Simulation summary

Formula, Space group, Case, Theory, Remark, Result, expt.
LuScV₂O₈, "I-4m2, No. 119", -, HSE06, -, lattice constant a 6.916 Å; lattice constant c 6.142 Å; density 5.084 g/cm³; mean distance to the nearest neighbour 1.778 Å, -
NaYAs₂O₇, "C2, No. 5", uniaxial [100] strain of -1%, HSE06+BSE, -, binding energy of the lowest direct exciton 1.171 eV; energy of the lowest bright exciton 4.742 eV; refractive index at 589 nm with excitons 1.807, -
InSbO₃, "Pna2₁, No. 33", -, r2SCAN, -, static permittivity 10.9, -
TaGeSe₂, "P-6m2, No. 187", -, LDA, -, energy of formation -0.50 eV per atom, -
BaMg2Au2, I4/mmm, -, PBEsol, -, "resistivity times mean free path, ρλ (in the basal plane) 14.54 10⁻¹⁶ Ω m²; resistivity times mean free path, ρλ (along c) 17.22 10⁻¹⁶ Ω m²; Poisson's ratio (Hill average) 0.349; longitudinal speed of sound in a polycrystal 3.092 km/s; transverse speed of sound in a polycrystal 1.489 km/s; elastic Debye temperature 171.6 K", -
ordered Ga₀.₄Al₀.₆P, "I-4m2, No. 119", cell parameters taken from Ga₂Al₃As₅, r2SCAN, -, computed smallest direct gap 1.908 eV, -
TiTaCr₄, "F-43m, No. 216", -1% (110) biaxial strain, r2SCAN, -, density 9.097 g/cm³; mean distance to the nearest neighbour 2.541 Å; shortest distance from Ti to its first shell of neighbours 2.811 Å; longest distance from Ti to its first shell of neighbours 2.977 Å; strain normal to the (110) plane 0.978 %, -
Ta₅NbS₆, "P-31m, No. 162", -, PET-OMat-S (machine-learned potential), -, transverse speed of sound in a polycrystal 3.139 km/s; elastic Debye temperature 417.8 K, -
rhombohedral yttrium oxyfluoride, -, -, r2SCANh, -, volume 13.0 Å³ per atom, volume = 13.10 Å³/atom (diffraction)
ordered TlI₀.₅Cl₀.₅, "Amm2, No. 38", "+1% equibiaxial strain in (001), other strain components zero", HSE06, -, computed band gap 2.32 eV, -
RhAlI₆, "C2, No. 5", -, vdW-DF3-opt2, doubtful, hole mass (harmonic mean over directions) 1.570 m_e, -
tantalum arsenide, "I4₁md, No. 109", -, PET-OMAD-S (machine-learned potential), -, elastic constant C44 90.97 GPa; highest zone-centre vibration of the computed cell 276.8 cm⁻¹; Poisson's ratio (Hill average) 0.282; longitudinal speed of sound in a polycrystal 4.919 km/s; transverse speed of sound in a polycrystal 2.712 km/s; elastic Debye temperature 349.4 K, -
RhPtCu₄, "P4/mmm, No. 123", -, PBEsol, -, density of states within about 0.2 eV of the Fermi level 0.769 states/eV per atom; shear modulus (Hill average) 65.64 GPa; Young's modulus (Hill average) 177.7 GPa; elastic constant C11 291.7 GPa; elastic constant C12 148.5 GPa; elastic constant C13 188.8 GPa, -
scheelite-type zirconium germanate, -, +4.5% (001) biaxial strain, HSE06+BSE, -, refractive index at 589 nm with excitons 2.238, -
RuCo₃Al₄, "P4/mmm, No. 123", -, OFR2, -, energy of formation -0.61 eV per atom, -
Ba₂Ag₂SeTeCl₂, "P4mm, No. 99", -, HISS+SOC, -, computed smallest direct gap 2.497 eV; hole mass (harmonic mean over directions) 0.540 m_e; shear modulus (Hill average) 17.14 GPa; Young's modulus (Hill average) 44.49 GPa; elastic constant C11 67.59 GPa; elastic constant C12 21.29 GPa, -
Zr₂Pt, "Immm, No. 71", -, r2SCAN+SOC, doubtful: it includes the strain energy of another functional's geometry, energy of formation -0.77 eV per atom, -
Ta₂MoSe₄Te₂, "P3m1, No. 156", "uniaxial [11-20] strain of -3.6%, laterally clamped", LDA, -, density of states within about 0.2 eV of the Fermi level 0.622 states/eV per atom, -
Cs₂CdZrO₄, "I-4, No. 82", -, r2SCAN+D3(BJ), -, energy of formation -2.27 eV per atom, -
Ta₄Mo, "C2/m, No. 12", -, EAM (force field), without LO-TO splitting, top optical phonon 199 cm⁻¹, -
CsCoS₂, "Immm, No. 71", uniaxial [001] strain of -2.4%, HSE06, -, "largest spin moment on one atom 2.750 μB; energy relative to the unstrained cell 1.032 meV/atom; uniaxial stress, positive in tension -0.461 GPa", -
BaTiAs₂S₈, "P-3, No. 147", -, r2SCAN, -, mean electron mass 1.30 electron masses, -
CaAlAsO, "P6₃mc, No. 186", -, LDA, doubtful: it includes the strain energy of another functional's geometry, energy of formation -2.04 eV per atom, -
Al₂Si₂O₇, "C2/m, No. 12", -, PBEsol, -, volume 9.8 Å³ per atom, -
Ga2Al5Sb7, R3m, -, HSE06, -, computed smallest direct gap 1.308 eV, -
Au2Al2SeS3, C2, -, PBEsol, -, bulk modulus 51 GPa, -
NaCaAt3, P63/mmc, at 2 GPa, HSE06, -, computed band gap 2.34 eV, -
MoAg, "P2₁/m, No. 11", -, PBEsol, -, energy of formation 0.38 eV per atom, -
SrVP₂O₈, "C2/m, No. 12", -, r2SCAN, -, largest spin moment on one atom 0.861 μB, -
TaPd₂, "Immm, No. 71", -, LDA, doubtful: it includes the strain energy of another functional's geometry, energy of formation -0.49 eV per atom, -
Ba₂Ag₂SeTeH₂, "P4mm, No. 99", -, PBEsol, -, volume 22.1 Å³ per atom, -
Mg₂Si₂PSbAs₂, "C2, No. 5", +1.5% (001) biaxial strain, r2SCAN, doubtful, static permittivity 11.5, -